Simulation summary

## rock-salt LaTe
AM05 results
bulk modulus B: 60 GPa
experiment: bulk modulus = 60.6 GPa

## CeRhAs in Pnma
revTPSS, Reuss's bound, as under hydrostatic pressure results
bulk modulus B: 103 GPa
experiment: bulk modulus = 70 GPa (250 K, synchrotron powder XRD in a diamond anvil cell to 2.5 GPa)

## rhombohedral V2O3
HSE06+D3 results
bulk modulus B: 238 GPa
experiment: bulk modulus = 197 GPa (powder, synchrotron X-ray diffraction in helium to 18.9 GPa)

## szomolnokite (FeSO4·H2O) in C2/c
revPBE results
bulk modulus B: 39 GPa
experiment: bulk modulus = 45 GPa (high-pressure diffraction)